First-principles data

Crystal, Space group, System, lab value, Method, Mean atomic volume [Å^3/atom]
GaHf4O8, "F-43m, No. 216", -, -, r2SCAN, 15.0
SnGe2STe2, P-3m1, -, -, LDA, 25.0
elemental bromine (Br), "I4/mmm, No. 139", -, "Br (Cmce): volume = 33.99 Å³/atom (250 K, diffraction)", rev-vdW-DF2, 28.3
HfScAs, "P4/nmm, No. 129", -, -, PET-OMAD-S (machine-learned potential), 19.4
β-Nb2C, P-31m, at 3 GPa, -, r2SCAN, 13.9
Ti6Co5, "Immm, No. 71", -, -, r2SCAN+rVV10, 13.5
ZnAg2SiO4, "Pc, No. 7", -, volume = 12.98 Å³/atom (diffraction), PET-MAD-S 1.6 (machine-learned potential), 13.0
ethanenitrile (C2H3N), "P2_1/c, No. 14", -, "volume = 9.72 Å³/atom (293 K, diffraction)", r2SCAN+D3(BJ)-ATM, 9.8
Lu2SSe2, "C2/m, No. 12", C2/m order, -, r2SCAN, 26.6
Cu2Ni2Co, "P-3m1, No. 164", -, -, MACE-MPA-0 (machine-learned potential), 11.4
K2BaCd2S4, C2/m, -, -, PBEsol, 29.1
RuTiSi, "Pnma, No. 62", -1% uniaxial strain along [010], unstrained RuTiSi (Ima2): volume = 14.16 Å³/atom (diffraction), PET-MAD-S 1.6 (machine-learned potential), 14.3
C22H32S4, "P-1, No. 2", -, "volume = 9.39 Å³/atom (293 K, diffraction)", rVV10, 8.8
CuBaPS4, "I-4, No. 82", +4.5% biaxial strain in the (001) plane, -, HSE06, 26.8
GaSc3In2N6, "Pm, No. 6", -, -, r2SCAN, 11.6
Sc2O3, Pbca, +1.2% biaxial strain in the (100) plane, unstrained Sc2O3 (Ia-3): volume = 11.96 Å³/atom (diffraction), rigid-ion Morse (force field), 11.7